Formula  Symmetry  System  Theory  Remark  Result  experiment
SnSeTe  P3m1, #156  -  PBE+D3(BJ)  -  electronic density of states near the Fermi level (within about 0.2 eV) 0.514 states/eV per atom; mean Fermi speed 7.177 10⁵ m/s; Hill shear modulus 7.76 GPa; polycrystalline Young's modulus (Hill) 22.26 GPa; c11 80.07 GPa; c12 39.74 GPa  -
ordered In0.5Ga0.5N  Cm, #8  under biaxial strain of -2.25% in the (010) plane  GFN1-xTB (tight binding)  -  V/N 15 Å^3/atom  -
ordered Cd0.25Hg0.75S0.25Te0.75  Pmm2, #25  +1.5% strain applied along the [100] axis  PET-OMAD-S (machine-learned potential)  without LO-TO splitting  highest-frequency Γ mode without LO–TO splitting 232 cm^-1  -
molybdenum phosphide  P6_3/mmc, #194  +1.5% strain applied along the [1-100] axis  DFT-r2SCAN  -  strain-induced change in total energy 2.920 meV per atom; applied uniaxial stress (σ > 0 for tension) 4.285 GPa  -
marcasite-type osmium diantimonide  -  +1% strain applied along the [100] axis  HSE06@PBE  -  calculated lowest direct bandgap 1.223 eV  -
diantimony tetroxide  P4_2/mnm, #136  -  MACE-MPA-0 (machine-learned potential)  -  formation energy per atom -1.4 eV/atom  Sb2O4 (phase not stated): formation enthalpy = -213 kcal/mol (298 K)
Ge5Si  Imm2, #44  under biaxial strain of +0.75% in the (001) plane  DFT-PBEsol  -  calculated band gap 0.2 eV  -
antiperovskite Ti3InC  Pm-3m, #221  -  DFT-r2SCAN  -  electronic density of states near the Fermi level (within about 0.2 eV) 0.608 states/eV per atom  -
TaSi3C4  P3m1  -  DFT-PBEsol  -  electronic density of states near the Fermi level (within about 0.4 eV) 0.157 states/eV per atom  -
ordered Sn0.8Si0.2  R-3m, #166  -  DFT-r2SCAN  -  Hill shear modulus 28.28 GPa; polycrystalline Young's modulus (Hill) 71.08 GPa; c11 88.34 GPa; c12 31.56 GPa; c13 24.68 GPa; c33 99.60 GPa  -
ThAl  Cmcm, #63  +1.2% strain applied along the [100] axis  DFT-r2SCAN  without LO-TO splitting  highest-frequency Γ mode without LO–TO splitting 343 cm^-1  -
octalithium plumbate  R-3, #148  -  DFT-PBEsol  -  V/N 9 Å^3/atom  volume = 9.24 Å³/atom (diffraction)
ordered Hf0.375Zr0.625N  P-6m2, #187  ordered, space group P-6m2, 12% unlike pairs  DFT-PBEsol  doubtful: it includes the strain energy of another functional's geometry  formation energy per atom -2.1 eV/atom  -
ordered Cd0.5Zn0.5S0.5Se0.5  P3m1, #156  +3.6% strain applied along the [0001] axis  DFT-PBEsol  -  cell parameter a 3.966 Å; lattice constant c 6.958 Å; ρ 5.060 g/cm3; average nearest-neighbor distance 2.456 Å; shortest S nearest-neighbour distance 2.405 Å; maximum distance from S to its first-shell neighbors 2.540 Å  -
In2GeHfO7  Cm, #8  under biaxial strain of -1.5% in the (001) plane  DFT-PBEsol  -  V/N 14 Å^3/atom  -
SiO2  P6222  +2% biaxial strain in the (0001) plane, other dimensions held  GLLB-SC  -  CBM effective mass 0.55 m_e  SiO2 (amorphous): electron mass = 0.5 m_e (film, tunnelling effective mass, thermally grown thin oxide, Fowler-Nordheim tunnelling)
CsCl-type CuZr  -  under biaxial strain of -1.5% in the (111) plane  SevenNet-0 (machine-learned potential)  -  strain-induced change in total energy 3.781 meV per atom; ⟨σ∥⟩ (tension positive) -2.325 GPa  -
TaWMo6  Pm  -0.5% biaxial strain in the (001) plane  DFT-PBEsol  -  maximum distance from Ta to its first-shell neighbors 2.769 Å; (001) out-of-plane strain 0.483 %  -
GeBiInTe4  -  nanosheet  MS2  -  calculated band gap 0.2 eV  -
C15 HfV2  Fd-3m  -  PET-OMAD-S (machine-learned potential)  -  formation energy per atom 0.0 eV/atom  -
TaNbCo4  F-43m  -  PET-OMat-S (machine-learned potential)  -  bulk modulus K 209 GPa  -
Ru4Pd  P-3m1  -  DFT-PBE  -  ρ 12.06 g/cm3; average nearest-neighbor distance 2.651 Å; cell parameter a 2.730 Å; lattice constant c 21.78 Å; average nearest-neighbor distance at the 12-coordinate Pd site 2.765 Å  -
Sn2PbSi  P-4m2, #115  -  PW91  -  V/N 34 Å^3/atom  -
ZrPb3C4  Pm, #6  under 3 GPa  PET-OMat-S (machine-learned potential)  -  V/N 17 Å^3/atom  -